## Bi2SSe2, free-standing 2D crystal, two monolayers stacked with a 180° twist, selenium above bismuth
HSE06+D3(BJ) results
calculated E_g: 1.0 eV

## BaAs2 in P6/mmm
PBE+SOC results
N(E) within ~0.4 eV of E_F: 0.463 states/eV per atom

## GeBiSbSe4, free-standing 2D crystal, two monolayers stacked with a 180° twist, selenium above bismuth
rev-vdW-DF2 results
remark: doubtful
electron work function: 4.8 eV

## BAlSbAs in Pm, superlattice with a 1 + 1 repeat
PET-OMat-S (machine-learned potential) results
Hill-averaged shear modulus G_H: 33.19 GPa
VRH-averaged elastic modulus E: 85.62 GPa

## Zn2HgCdS2Se2 in P3m1, superlattice with a 1 + 1 repeat
HSE06@PBE results
calculated E_g: 1.6 eV

## In2S3, free-standing 2D crystal, untwisted bilayer, S over a subsurface S site of the other layer
HSEsol results
valence band maximum below the vacuum level: 7.3 eV

## VMoN2 in P-6m2
revTPSS results
remark: doubtful: it includes the strain energy of another functional's geometry
formation energy per atom: -0.8 eV/atom

## AlBN2 in P3m1
RPBE results
volume: 8 Å3/atom

## SbGaSe2S, free-standing 2D crystal, parallel-stacked bilayer, Se on top of Se
PBE+D3 results
remark: doubtful
E_vac − E_CBM: 4.8 eV

## AlB2P2As in I-4m2
r²SCAN results
calculated E_g: 0.8 eV

## Bi2Te3, free-standing 2D crystal, double layer, interlayer rotation 180°, Te over a subsurface Te site
HSEsol results
calculated minimum direct energy gap: 0.969 eV

## GaB2N3 in P3m1
r²SCAN results
density: 4.814 g/cc
mean nearest-neighbour (NN) spacing: 1.594 Å
a: 2.777 Å
cell length c: 6.889 Å
average distance from Ga to its 4 nearest neighbors: 1.853 Å

## BiSbTe3, free-standing 2D crystal
PBE+D3 results
remark: doubtful
valence band maximum below the vacuum level: 5.2 eV

## Nb2ScLaO8 in Cm
r²SCAN+D3(BJ)-ATM results
directionally averaged hole effective mass (harmonic mean): 3.591 m_e

## InSe, sheet, two layers, turned 180°, Se over a hollow
HSEsol results
calculated E_g: 1.6 eV

## Co2NiPtCu4 in P4mm, 1 + 1 superlattice
SCAN results
remark: doubtful: it includes the strain energy of another functional's geometry
formation energy per atom: 0.0 eV/atom

## LuYO3 in P3m1
MACE-MPA-0 (machine-learned potential) results
incompressibility: 155 GPa

## Fe2PtNi in P4/mmm
EAM (force field) results
C44: 85.29 GPa
maximum phonon frequency at Γ (simulation cell): 274.8 cm^-1
Poisson's ratio ν_H in the Hill approximation: 0.388
polycrystalline longitudinal elastic wave velocity v_l: 4.211 km/s
transverse elastic wave velocity in the polycrystal: 1.800 km/s
θ_D^el: 266.5 K

## CsLaZr2O6 in Amm2
r²SCAN results
remark: doubtful
electron effective mass m*: 0.69 m_e

## InS, sheet, two layers, parallel, S over S
PBE0@PBE results
calculated minimum direct energy gap: 3.010 eV

## NiPdGeSi in Pm
GGA-PBEsol results
calculated E_g: 0.0 eV

## Sn4S2SeTe in Pm
GGA-PBEsol results
calculated E_g: 0.3 eV

## WTiIr2 in Pmm2
PET-MAD-S 1.6 (machine-learned potential) results
volume: 15 Å3/atom

## NiBr2, free-standing 2D crystal, untwisted bilayer, Br over a subsurface Br site of the other layer
GGA-PBE results
net magnetization: 0.7 μB/atom

## Ni4PtPdFe2 in Pm, superlattice with a 2 + 2 repeat
MACE-MPA-0 (machine-learned potential) results
volume: 12 Å3/atom

## MoTe2, free-standing 2D crystal, two monolayers stacked with a 180° twist, tellurium above tellurium
HSE06 results
E_vac − E_CBM: 3.6 eV

## Cs2AgBi in Cmcm
PET-MAD-S 1.6 (machine-learned potential) results
volume: 44 Å3/atom

## Co4ZrHf in F-43m, superlattice with a 1 + 1 repeat
PET-OMat-S (machine-learned potential) results
Hill-averaged shear modulus G_H: 71.29 GPa
VRH-averaged elastic modulus E: 186.9 GPa
maximum phonon frequency at Γ (simulation cell): 304.1 cm^-1
Poisson's ratio ν_H in the Hill approximation: 0.311
polycrystalline longitudinal elastic wave velocity v_l: 5.020 km/s
transverse elastic wave velocity in the polycrystal: 2.630 km/s

## SnSeTe, free-standing 2D crystal, parallel-stacked bilayer, Te on top of Te
PBE+D3(BJ) results
N(E) within ~0.2 eV of E_F: 0.313 states/eV per atom
binding energy per unit area between the two layers: 0.398 J/m^2

## AgNaO in P4/mmm, superlattice with a 2 + 2 repeat
GGA-PBEsol results
volume: 15 Å3/atom
experiment: AgNaO (I-4m2): volume = 17.37 Å³/atom (diffraction)

## Ti2Te2P, free-standing 2D crystal
r²SCAN+D3(BJ) results
electron work function: 5.0 eV

## WSeS in R3m, 2 + 2 superlattice
PBE+D3(BJ) results
volume: 19 Å3/atom